DFT results

SrGe2 [P-3m1] was studied in PBE0, where its formation energy from the elements equals -0.52 eV per atom.
Within HSEsol, CaIrO3 [Cmcm] is found to have a theoretical band-gap energy of 1.20 eV. When it is measured, the band gap is 0.34 eV (post-perovskite, resistivity).